1. Al5Sb3Te3 (Pmm2): DFT-HSE06 calculated band gap 1.49 eV
2. La1 N2 O1 Ta1 (Fmmm): r2SCANh calculated band gap 1.63 eV [measured: La1 N2 O1 Ta1 (phase not stated): optical gap 2.0 eV (powder, diffuse reflectance onset)]
3. K5Te3 (I4/m): DFT-HSE06 calculated band gap 0.89 eV
4. InNbO4 (P2/c): r2SCAN+rVV10 calculated band gap 3.78 eV
5. rock-salt CaPo: HSEsol calculated band gap 1.99 eV
6. monoclinic MgWO<sub>4</sub>: DFT-HSE06 calculated band gap 4.95 eV [measured: band gap 4.95 eV (77 K, excitation threshold of thermally stimulated luminescence)]
7. Cu2Cr3TiSe8 (R-3m): DFT-r2SCAN calculated band gap 0.00 eV
8. Ca2 Nd1 O6 Ta1 (Pc): DFT-r2SCAN (remark: 4f levels left out) calculated band gap 4.85 eV
9. Ag2 Ga1 In1 Se4 (I-4): DD-r2SCANH with spin-orbit coupling calculated band gap 1.28 eV [measured: AgGa0.5In0.5Se2 (alloy, I-42d): band gap 1.4 eV (optical transmission edge)]
10. Ba2 Cd1 O6 Te1 (R-3): r2SCANh calculated band gap 2.88 eV [measured: Ba2 Cd1 O6 Te1 (I4/m): band gap 3.3 eV (powder, diffuse reflectance)]
11. ordered Cd<sub>0.25</sub>Zn<sub>0.75</sub>Se (I-42m): DFT-HSE06 calculated band gap 2.10 eV [measured: Cd0.25Zn0.75Se (alloy, F-43m): band gap 2.46 eV (film, 15 K, photoluminescence)]
12. Ag3Ge5P6 (I-43m): DFT-r2SCAN calculated band gap 0.68 eV [measured: band gap 0.76 eV (single crystal, p-type)]
13. As4 S5 (P2<sub>1</sub>): DD-RSH-CAM with spin-orbit coupling calculated band gap 2.90 eV
14. ordered Mg<sub>0.25</sub>Cd<sub>0.75</sub>Se (I-42m): DFT-HSE06 calculated band gap 2.04 eV
15. CaLaCoNbO6 (Pc): DFT-HSE06 calculated band gap 3.96 eV
16. Ag1 Bi2 Cl1 Se3 (C2/m): DFT-HSE06 calculated band gap 0.86 eV
17. ordered Hf<sub>0.2</sub>Ti<sub>0.8</sub>Te<sub>2</sub> (P-3m1): r2SCAN+rVV10 calculated band gap 0.00 eV
18. Ga9 Ir3 Sr2 (C2/c): DFT-r2SCAN calculated band gap 0.00 eV
19. Bi1 Ca1 O6 Sr1 Y1 (P-1): DFT-HSE06 calculated band gap 3.82 eV
20. O13 Te6 Zn1 (R-3): DD-r2SCANH with spin-orbit coupling calculated band gap 4.85 eV
21. Ir2 Mg3 P2 (Cmcm): DFT-r2SCAN calculated band gap 0.00 eV
22. In1 Nb1 O3 (Fd-3m): DFT-HSE06 calculated band gap 0.00 eV
23. Br6 Sr1 Th1 (Pmma): DFT-HSE06 calculated band gap 3.81 eV
24. Ca2 I1 Ir1 Ni1 (P-6m2): DFT-HSE06 calculated band gap 0.00 eV